Calculations on rhombohedral LaCu2Au4 (No. 166) with DFT (r2SCAN) yield a cell volume per atom of 19.3 Å^3/atom.
With DFT (r2SCAN), we obtain for tetragonal HoTi3Sn (No. 129) a cell volume per atom of 21.1 Å^3/atom.
Calculations on LuIrO4 (C2/m) with DFT (r2SCAN) yield a cell volume per atom of 13.3 Å^3/atom.
With DFT (r2SCAN), we obtain for rhombohedral Ba2ZnMoO6 (No. 166) a cell volume per atom of 13.8 Å^3/atom.
With r²SCAN+rVV10, we obtain for Au2S (Cmce) (no spin) a cell volume per atom of 23.2 Å^3/atom. When Au2S (Pn-3m) is measured, the volume is 21.09 Å³/atom (diffraction).
Calculations on orthorhombic LiScCrAs2 (No. 62) with r²SCAN+rVV10 yield a cell volume per atom of 18.2 Å^3/atom.
With r²SCAN+rVV10, we obtain for triclinic NiCu2GeP4 (No. 1) a cell volume per atom of 15.5 Å^3/atom.
With DFT (r2SCAN), we obtain for tetragonal CoPt4Be3 (No. 139) a cell volume per atom of 12.1 Å^3/atom.
With DFT (r2SCAN), we obtain for monoclinic GaV2O6 (No. 14) a cell volume per atom of 9.9 Å^3/atom.
Calculations on Ti2O3 (Cc) with r²SCAN+U yield a cell volume per atom of 11.3 Å^3/atom. When Ti2O3 (R-3c) is measured, the volume is 10.53 Å³/atom (diffraction).
Calculations on cubic K3TmSb2 (No. 206) with DFT (r2SCAN) yield a cell volume per atom of 39.1 Å^3/atom.
Calculations on monoclinic YBiIn2O6 (No. 11) with r²SCAN+rVV10 yield a cell volume per atom of 13.2 Å^3/atom.
With DFT (r2SCAN), we obtain for tetragonal RbTc4O8 (No. 87) a cell volume per atom of 12.5 Å^3/atom.
Calculations on Mn4Pt2Cu2N (P4/mmm) with DFT (r2SCAN) yield a cell volume per atom of 12.9 Å^3/atom.
Calculations on monoclinic In2SiTe5 (No. 9) with r²SCAN+rVV10 yield a cell volume per atom of 34.4 Å^3/atom.
With DFT (r2SCAN), we obtain for triclinic Li2Cu2O3 (No. 2) a cell volume per atom of 9.8 Å^3/atom.
Calculations on cubic V4MnFe3 (No. 229) with DFT (r2SCAN) yield a cell volume per atom of 13.0 Å^3/atom.
With r²SCAN+U+rVV10, we obtain for monoclinic Bi2CoO5 (No. 4) a cell volume per atom of 12.9 Å^3/atom.
With DFT (r2SCAN), we obtain for trigonal V4CrRh (No. 156) a cell volume per atom of 13.0 Å^3/atom.
With DFT (r2SCAN), we obtain for Hf2N (Pnnm) a cell volume per atom of 15.3 Å^3/atom.
Calculations on orthorhombic BaNi2Al (No. 59) with DFT (r2SCAN) yield a cell volume per atom of 21.3 Å^3/atom.
With DFT (r2SCAN), we obtain for triclinic MgZnBeO3 (No. 1) a cell volume per atom of 9.4 Å^3/atom.
With r²SCAN+rVV10, we obtain for triclinic Ag2Zn3SiAs4 (No. 2) a cell volume per atom of 20.5 Å^3/atom.
With r²SCAN+rVV10, we obtain for IrWO5 (P21/c) a cell volume per atom of 11.1 Å^3/atom.